According to r2SCAN meta-GGA, Co2Pt2Ni3 (R-3m) (-1.2% uniaxial strain along [1-100]) has an average volume per atom of 12.3 Å3/atom.
According to DFT (PBEsol), Hf2FeCo (P4/mmm, #123) has a total magnetic moment per atom of 0.18 Bohr magnetons per atom.
According to HSE06 hybrid DFT, Ir3Co4 (R3m, #160) (+1% uniaxial strain along [1-100]) has a total magnetic moment per atom of 1.22 Bohr magnetons per atom.
At the DFT (PBEsol) level, PrCO (C2/m, #12) (on the lattice of LaCO) shows a nearest-neighbor distance averaged over all atoms of 1.974 Å and an average distance from the Pr site to its 4 nearest neighbors of 2.379 Å.
According to PBEsol0, Sc2Y2GaN5 (R-3m, #166) has a compression modulus of 207 GPa.
At the SevenNet-0 (machine-learned potential) level, Sc2Ni3 (Cmce, #64) shows a ΔE_f of -0.52 eV atom⁻¹.
According to PET-OMAD-S+D3(BJ) (machine-learned potential), GaAl4AsSb4 (Imm2) has a Debye temperature from elastic constants of 279.4 K.
According to r2SCAN meta-GGA, Cs4TiVF10 (C2/m, #12) has a total magnetic moment per atom of 0.19 Bohr magnetons per atom.
According to PET-OMat-S (machine-learned potential), anatase (titanium(IV) oxide) (-3% biaxial strain in the (001) plane) has an average volume per atom of 11.6 Å3/atom. Measurements on unstrained TiO2 (I41/amd) find a volume of 11.36 Å³/atom (diffraction).
At the evGW0@r2SCAN level, MgBeZn4S6 (Cm, #8) (+2% uniaxial strain along [100]) shows a calculated lowest direct bandgap of 4.359 eV.
According to DFT (PBEsol), Ba6ScPbO2 (P4/mmm, #123) (P4/mmm order with 33% unlike pairs) has a density of electronic states g(E) within roughly 0.4 eV on either side of the Fermi level of 1.071 states/eV per atom and an E − E(Fm-3m ordering) of -2.767 meV per atom.
According to r2SCAN+D3(BJ)+SOC, Hf2VS2Se4 (P-3m1, #164) (-1.6% uniaxial strain along [0001]) has a density of electronic states g(E) within roughly 0.2 eV on either side of the Fermi level of 0.249 states/eV per atom, a largest on-site spin moment of 1.455 μB and a maximum absolute local orbital moment of 0.035 μB.
According to HSEsol, In3NAsSb (Cm, #8) (Cm order with 67% unlike pairs) has a density of electronic states g(E) within roughly 0.4 eV on either side of the Fermi level of 0.146 states/eV per atom.
According to HSE06 hybrid DFT, Ta2WB6 (R-3m, #166) (+2% uniaxial strain along [11-20]) has a density of electronic states g(E) within roughly 0.2 eV on either side of the Fermi level of 0.308 states/eV per atom.
According to MS0, Fe2Co3PdNi2 (Cmmm, #65) (remark: doubtful: it includes the strain energy of another functional's geometry) has a ΔE_f of -0.13 eV atom⁻¹.
According to r2SCAN meta-GGA, wurtzite gallium monoarsenide (+3.6% shear strain between [0001] and [1-100]) has an electron effective mass m* of 0.05 m0. Experimentally, unstrained GaAs (phase not stated) has an electron mass of 0.066 m_e (smallest effective mass).
According to r2SCAN meta-GGA, Ruddlesden–Popper Sr3V2O7 (I4/mmm, #139) has a unit-cell parameter a of 3.851 Å, a unit-cell edge length c of 20.15 Å, a D_calc of 5.300 g/cm³ and a nearest-neighbor distance averaged over all atoms of 2.090 Å. In experiments on Sr3V2O7 (I4/mmm), a = 3.839, c = 20.262 Å (single crystal, single-crystal diffraction).
According to DFT (PBEsol), Al3BAs4 (Cm, #8) has a transverse wave speed c_T in a polycrystalline solid of 3.452 km/s and a Debye temperature from elastic constants of 417.6 K.
At the rev-vdW-DF2 level, wurtzite manganous sulfide (spins up-down-up-down) shows a largest on-site spin moment of 4.135 μB and an energy difference ΔE with respect to the FM-initialised solution of -209.1 meV per Mn atom. As measured, MnS (wurtzite, P63mc) has an ordered moment of 5 μB (for Mn).
At the DFT (PBEsol) level, Pb3Sn3S4Se2 (C2/m, #12) shows a ΔE_f of -0.49 eV atom⁻¹.
According to mTASK, TiLiAu (I4mm, #107) (remark: not the ground state) has a total magnetic moment per atom of 0.44 Bohr magnetons per atom.
At the DFT (PBEsol) level, TaAg6Sb (P4/mmm, #123) shows a D_calc of 11.08 g/cm³, a nearest-neighbor distance averaged over all atoms of 2.872 Å, a unit-cell parameter a of 4.246 Å, a unit-cell edge length c of 7.899 Å and an average distance from the Ag site to its 12 nearest neighbors of 2.934 Å.
At the LAK level, TiWAl6 (C2/m, #12) (remark: doubtful: it includes the strain energy of another functional's geometry) shows a ΔE_f of -0.32 eV atom⁻¹.
According to HSE06+BSE, LaFCl2 (R3m, #160) (+1% uniaxial strain along [1-100]) (remark: doubtful) has a binding energy E_bind of the lowest momentum-direct exciton of 1.411 eV, a lowest dipole-allowed exciton energy of 4.716 eV and a refractive index n at 589 nm with electron-hole interaction of 1.877.
According to PBEsol+SOC, Sc2InS (R-3m, #166) has a calculated band gap of 0.00 eV.
According to HSE06 hybrid DFT, Ru3In2B2 (Cmmm, #65) has a ΔE_f of -0.14 eV atom⁻¹.
At the DFT (PBEsol) level, Nb2InSn3 (Fdd2, #43) shows an average volume per atom of 22.2 Å3/atom.
At the AM05 level, Sr2CoOsO6 (I4/m) shows a density of electronic states g(E) within roughly 0.2 eV on either side of the Fermi level of 0.810 states/eV per atom, a spin polarization near the Fermi level of 16.14 % and a largest on-site spin moment of 2.573 μB.
At the HSE06 hybrid DFT level, Mg2Si2SbPAs2 (P1, #1) shows an average volume per atom of 24.1 Å3/atom.
According to WC, CaLaNi4As4 (P4/mmm, #123) has a calculated band gap of 0.00 eV.
At the TASK level, Cs2GeCl2At2 (I4/mmm) shows a direction-averaged hole mass m_h (harmonic mean) of 0.535 m0.
According to HSE12s, Mn3Ga (Pmm2, #25) has a calculated band gap of 0.00 eV. As measured, Mn3Ga (tetragonal DO22, I4/mmm) has a band gap of 0 eV (a metal, no gap).